Calculated properties

formula  symmetry  system  functional  remark  result  experiment
stannite-type CZGeSe  -  -  DFT-r2SCAN  -  mass per unit volume 5.539 g/cc; mean NN distance 2.406 Å; cell length a 5.579 Å; lattice constant c 11.19 Å; mean bond length between the Zn site and its 4 nearest neighbours 2.477 Å  density = 5.54 g/cm³ (tetragonal stannite, calculated from X-ray cell), a = 5.606 Å (reported as stannite, Cu/Zn disorder likely, X-ray diffraction)
Zn2Rb2H4ClF  I4/mmm, no. 139  -  DFT-r2SCAN  -  mass per unit volume 3.901 g/cc; mean NN distance 2.257 Å; cell length a 5.722 Å; lattice constant c 9.365 Å; mean bond length between the Zn site and its 5 nearest neighbours 2.064 Å  -
GaScZnSeS2Te  P1, no. 1  -  DFT-r2SCAN  -  mass per unit volume 4.066 g/cc; mean NN distance 2.386 Å; cell length a 5.741 Å; lattice constant b 6.022 Å; lattice constant c 6.654 Å; mean nearest-neighbour (NN) distance of selenium for a coordination number of 3 2.487 Å  -
Mn2LiIO6  R3, no. 146  -  DFT-HSE06  -  mass per unit volume 4.841 g/cc; mean NN distance 1.910 Å; cell length a 5.326 Å; lattice constant c 14.23 Å; mean bond length between the Mn site and its 6 nearest neighbours 2.059 Å  -
AuCu5In2 intermetallic  I4/mmm, no. 139  -  DFT-r2SCAN  -  mass per unit volume 10.54 g/cc; mean NN distance 2.714 Å; cell length a 5.652 Å; lattice constant c 7.344 Å; mean bond length between the In site and its 12 nearest neighbours 2.751 Å  -
Na4SiCN4  C2/m, no. 12  -  DFT-r2SCAN  -  mass per unit volume 2.185 g/cc; mean NN distance 1.804 Å; cell length a 11.41 Å; lattice constant b 5.027 Å; lattice constant c 5.002 Å; cell angle beta (conventional cell) 95.07 degrees  -
Mg2CdZn3S6  P3m1  -  DFT-r2SCAN  -  mass per unit volume 4.380 g/cc; mean NN distance 2.571 Å; cell length a 3.659 Å; lattice constant c 17.96 Å; mean bond length between the S site and its 6 nearest neighbours 2.590 Å  -
chalcopyrite zinc germanium dinitride  -  -  DFT-PBEsol  -  mass per unit volume 6.105 g/cc; mean NN distance 1.907 Å; cell length a 4.541 Å; lattice constant c 8.761 Å; mean bond length between the Zn site and its 4 nearest neighbours 2.026 Å  -
yttrium nickel silicide Y2Ni2Si  Immm, no. 71  -  DFT-r2SCAN  -  mass per unit volume 6.041 g/cc; mean NN distance 2.598 Å; cell length a 4.024 Å; lattice constant b 5.199 Å; lattice constant c 8.495 Å; mean bond length between the Y site and its 15 nearest neighbours 3.144 Å  -
thallium silver selenide TlAgSe  P4/nmm, no. 129  -  DFT-HSE06  -  mass per unit volume 8.079 g/cc; mean NN distance 2.948 Å; cell length a 4.367 Å; lattice constant c 8.432 Å; mean bond length between the Tl site and its 9 nearest neighbours 3.469 Å  TlAgSe (TiNiSi type, Pnma): density = 8.93 g/cm³ (X-ray diffraction)
lanthanum hafnium zirconium oxide La2HfZrO7  Cm, no. 8  -  DFT-r2SCAN  -  mass per unit volume 5.487 g/cc; mean NN distance 2.050 Å; cell length a 7.156 Å; lattice constant b 10.07 Å; lattice constant c 5.637 Å; cell angle beta (conventional cell) 100.7 degrees  -
NbNi intermetallic  P4/mmm, no. 123  -  DFT-r2SCAN  -  mass per unit volume 8.978 g/cc; mean NN distance 2.703 Å; cell length a 2.713 Å; lattice constant c 3.809 Å; mean bond length between the Nb site and its 12 nearest neighbours 2.707 Å  -
NbCuSn intermetallic  P6_3/mmc, no. 194  -  DFT-r2SCAN  -  mass per unit volume 8.986 g/cc; mean NN distance 2.699 Å; cell length a 4.490 Å; lattice constant c 5.824 Å; mean bond length between the Nb site and its 14 nearest neighbours 2.965 Å  -
W2MoPt intermetallic  Pmmm, no. 47  -  DFT-r2SCAN  -  mass per unit volume 17.44 g/cc; mean NN distance 2.681 Å; cell length a 2.681 Å; lattice constant b 4.117 Å; lattice constant c 5.681 Å; mean bond length between the Mo site and its 12 nearest neighbours 2.818 Å  -
cadmium aluminum selenide (CdAl2Se4)  P-42m, no. 111  -  DFT-r2SCAN  -  mass per unit volume 4.410 g/cc; mean NN distance 2.447 Å; cell length a 5.492 Å; lattice constant c 6.020 Å; mean bond length between the Cd site and its 4 nearest neighbours 2.637 Å  CdAl2Se4 (defect chalcopyrite, I-4): density = 4.54 g/cm³
L12 Co3Ti  Pm-3m, no. 221  (110) in-plane biaxial strain of -1.2%  DFT-r2SCAN  doubtful  mass per unit volume 8.212 g/cc; mean NN distance 2.505 Å; minimum distance from Co to its nearest neighbors 2.505 Å; longest Co bond length in the first coordination shell 2.559 Å; out-of-plane strain ε⊥ for the (110) orientation 0.915 %  -
ReRh3 intermetallic  P6_3/mmc, no. 194  -  DFT-r2SCAN  -  mass per unit volume 14.83 g/cc; mean NN distance 2.660 Å; cell length a 5.443 Å; lattice constant c 4.319 Å; mean bond length between the Re site and its 12 nearest neighbours 2.691 Å  -
Sc2Y3AlN6  Cmmm  -  DFT-HSE06  -  mass per unit volume 5.142 g/cc; mean NN distance 2.205 Å; cell length a 4.700 Å; lattice constant b 13.66 Å; lattice constant c 4.702 Å; mean bond length between the Y site and its 6 nearest neighbours 2.365 Å  -
GdSnN  P4/nmm  -  DFT-PBEsol  -  mass per unit volume 7.570 g/cc; mean NN distance 2.535 Å; cell length a 4.050 Å; lattice constant c 7.756 Å; mean bond length between the N site and its 4 nearest neighbours 2.239 Å  -
Ca3YLu2Ir6 intermetallic  Cmmm, no. 65  -  DFT-r2SCAN  -  mass per unit volume 12.31 g/cc; mean NN distance 2.880 Å; cell length a 4.776 Å; lattice constant b 14.34 Å; lattice constant c 6.747 Å; mean bond length between the Ir site and its 14 nearest neighbours 3.119 Å  -
potassium gold germanide KAuGe2  P4/mmm, no. 123  -  DFT-HSE06  -  mass per unit volume 3.501 g/cc; mean NN distance 2.610 Å; cell length a 5.115 Å; lattice constant c 6.914 Å; mean radius of the first coordination shell around the germanium site 2.140 Å  -
Rb2K2CdSb2  R-3m  -  DFT-r2SCAN  -  mass per unit volume 3.032 g/cc; mean NN distance 3.217 Å; cell length a 6.227 Å; lattice constant c 29.60 Å; mean radius of the first coordination shell around the antimony site 2.665 Å  -
Cr2RhAu5 intermetallic  I4/mmm, no. 139  -  DFT-r2SCAN  -  mass per unit volume 15.13 g/cc; mean NN distance 2.847 Å; cell length a 5.694 Å; lattice constant c 8.065 Å; mean bond length between the Rh site and its 12 nearest neighbours 2.849 Å  -
Mo2LaB2N  I4/mmm, no. 139  -  DFT-r2SCAN  -  mass per unit volume 7.446 g/cc; mean NN distance 1.957 Å; cell length a 3.706 Å; lattice constant c 11.90 Å; mean bond length between the Mo site and its 4 nearest neighbours 2.411 Å  -
CuPtAsS2  Cmc2_1, no. 36  -  DFT-PBEsol  -  mass per unit volume 7.696 g/cc; mean NN distance 2.280 Å; cell length a 3.760 Å; lattice constant b 15.65 Å; lattice constant c 5.833 Å; mean bond length between the As site and its 4 nearest neighbours 2.408 Å  a = 3.756, b = 15.876, c = 5.852 Å (diffraction, on the paper's own axes); CuPtAsS2 (daomanite, Ama2): density = 7.57 g/cm³
Nb4Ti2Mo3 intermetallic  P-3m1, no. 164  -  DFT-r2SCAN  -  mass per unit volume 8.318 g/cc; mean NN distance 2.720 Å; cell length a 4.591 Å; lattice constant c 8.260 Å; mean bond length between the Ti site and its 8 nearest neighbours 2.797 Å  -
Cd3Zn4S7  R3m  -  DFT-r2SCAN  -  mass per unit volume 4.448 g/cc; mean NN distance 2.384 Å; cell length a 3.940 Å; lattice constant c 68.56 Å; mean bond length between the S site and its 4 nearest neighbours 2.428 Å  -
Ga2Si2O7  C2/m  -  DFT-HSE06  -  mass per unit volume 4.463 g/cc; mean NN distance 1.673 Å; cell length a 6.269 Å; lattice constant b 8.092 Å; lattice constant c 4.672 Å; cell angle beta (conventional cell) 105.0 degrees  -
Cd5MgS3Se3  P3m1, no. 156  -  DFT-r2SCAN  -  mass per unit volume 4.775 g/cc; mean NN distance 2.562 Å; cell length a 4.225 Å; lattice constant c 20.68 Å; mean bond length between the Cd site and its 4 nearest neighbours 2.599 Å  -
ZnCd2HgS3Se  Pm  -  DFT-HSE06  -  mass per unit volume 5.539 g/cc; mean NN distance 2.473 Å; cell length a 6.790 Å; lattice constant b 4.115 Å; lattice constant c 7.144 Å; cell angle beta (conventional cell) 90.07 degrees  -
LaAlBr6  Fm-3m  -  DFT-HSE06  -  mass per unit volume 3.383 g/cc; mean NN distance 2.549 Å; cell length a 10.82 Å; mean radius of the first coordination shell around the bromine site 2.497 Å  -
barium zinc oxide (BaZnO2)  R-3m, no. 166  -  DFT-HSE06  doubtful: two programs disagree under PBEsol  mass per unit volume 4.365 g/cc; lattice constant c 18.39 Å  -